DFT results

compound & symmetry & system & functional & remark & result & expt. \\
\hline
ZrTa$_4$Mo & Amm2 & -3% (010) biaxial strain & WC & - & electronic density of states near the Fermi level (within about 0.2 eV) 1.324 states/eV per atom & - \\
LaF$_3$ & P6$_3$/mmc & - & PBEsol+D3(BJ) & - & cell volume per atom 13 Å^3/atom & volume 13.70 Å³/atom (diffraction) \\
1T-NbSe$_2$ & - & sheared by +4.5% between the [0001] and [11$\bar{2}$0] axes & r²SCAN+D3(BJ) & - & mean nearest-neighbour (NN) spacing 2.593 Å; minimum distance from Nb to its nearest neighbors 2.593 Å; longest Nb–X distance (X = first-shell neighbor) 2.600 Å & - \\
Mg2Ga & Pnma & - & r²SCAN+rVV10 & doubtful: it includes the strain energy of another functional's geometry & ΔE$_f$ -0.1 eV atom⁻¹ & Mg2Ga (P-62c): formation enthalpy -27.2 kJ/mol (derived from measured fusion and liquid mixing enthalpies, fusion and mixing calorimetry) \\
Ti$_7$W$_5$ & Cmmm & - & PET-OMat-S (machine-learned potential) & - & cell volume per atom 17 Å^3/atom & - \\
Co$_3$Pd$_5$ & Pmm2 & - & GGA-PBEsol & - & electronic density of states near the Fermi level (within about 0.2 eV) 1.106 states/eV per atom; spin polarization around the Fermi energy -58.73 %; maximum spin magnetic moment on a single atom 1.974 μB & - \\
Y$_3$Ga$_2$SnGe & Cm & - & GGA-PBEsol & - & cell volume per atom 23 Å^3/atom & - \\
CsZn4P2As & P4/mmm & - & B3LYP & - & calculated band-gap energy 1.2 eV & - \\
Mo$_3$Pt$_5$ & Pmm2 & - & r²SCAN & - & longest Pt–X distance (X = first-shell neighbor) 2.949 Å & - \\
BaTaSbO$_6$ & P312 & - & GGA-PBEsol & - & cell volume per atom 16 Å^3/atom & - \\
Sc$_5$Ga$_4$ & C2/m & - & GGA-PBEsol & - & incompressibility 78 GPa & - \\
NiAs-type ScTe & P63/mmc & - & GGA-PBEsol & - & electronic density of states near the Fermi level (within about 0.2 eV) 0.790 states/eV per atom & - \\
pyrite IrS$_2$ & - & - & r²SCAN & - & incompressibility 181 GPa & - \\
C5H10N2Te2 & C2/c & at 2 GPa & rVV10 & - & calculated minimum direct band gap 1.132 eV & - \\
ZnO & - & - & r²SCAN & - & CBM effective mass 0.19 mₑ & electron mass 0.24 m_e (298 K) \\
BaSbO3 & C2/m & +2.25% uniaxial strain along [001] & PET-OMat-S (machine-learned potential) & - & cell volume per atom 16 Å^3/atom & - \\